| Crystal | Symmetry | Case | Functional | Result | measured |
|---|---|---|---|---|---|
| Ca3MgO4 | Cmmm | - | GGA-PBEsol | εs 18.4 | Ca3MgO4 (alloy, Fm-3m): static permittivity 10 (film, 15 nm, capacitance-voltage) |
| L12 MnNi3 | Pm-3m | -1.6% biaxial strain in the (001) plane | MACE-MPA-0 (machine-learned potential) | min. optical phonon freq. at Γ (imag. as negative) 191.2 1/cm | - |
| Mg4RbSb3 | P4/mmm, tetragonal | pressurized to 2 GPa | PET-MAD-S 1.6+D3(BJ) (machine-learned potential) | volume 28.1 Å3/atom | - |
| Al3BN4 | P-43m, cubic | - | LAK | volume 9.3 Å3/atom | - |
| Ba2OS | R-3m, rhombohedral | - | r²SCAN | volume 26.6 Å3/atom | - |
| AlGaScN3 | I4mm, tetragonal | - | DD-RSH-CAM | computed electronic band gap 2.20 eV | - |
| C2N2 | Pbca, orthorhombic | pressurized to 2 GPa | HSE06+D3 | volume 14.5 Å3/atom | - |
| AuCuPt2 | I4/mmm, tetragonal | lattice parameters set to Pt2CuZn values | GGA-PBEsol | near-Fermi-level density of states (DOS, window half-width ≈ 0.2 eV) 1.020 states/eV per atom; mean magnitude of the group velocity on the Fermi surface 3.450 10⁵ m/s; intraband plasma frequency ωp (isotropic average) 6.304 eV; bare in-plane plasma frequency ωp,ab 6.114 eV; intraband plasma energy for polarisation parallel to the c axis 6.668 eV; direction-averaged ρλ 7.162 10⁻¹⁶ Ω m² | - |